DFT results

Ba₂HfZrO₆ (P4/mmm, #123) / PBE / calculated bandgap 3.30 eV
Cu₂MnGeS₄ (Pmn2₁, #31) / PBE / heat of formation -0.41 eV atom⁻¹
chalcopyrite copper indium diselenide (I4̄2d, #122), (110) slab, thickness t = 8.3 Å / LDA / ionization potential (IP) 5.30 eV [lab value: CuInSe2 (I-42d): ionisation energy 5.65 eV (single crystal, (011) face, photoelectron spectroscopy)]
Cd₄HgS₅ (R3m, #160) / MACE-MPA-0 (machine-learned potential) / elastic stiffness constant C44 12.42 GPa / Poisson's ratio (Hill) 0.370 / longitudinal wave velocity of the polycrystalline aggregate 3.709 km/s / shear sound speed (polycrystalline) 1.684 km/s / Debye temperature from elastic constants 189.7 K